When Pb3O4 (space group P42/mbc) is calculated with mBEEF (remark: doubtful: it includes the strain energy of another functional's geometry), the enthalpy of formation is -1.2 eV per atom. Experiment gives it a formation enthalpy of -1.064 eV/atom (298 K, Kubaschewski thermochemical tables).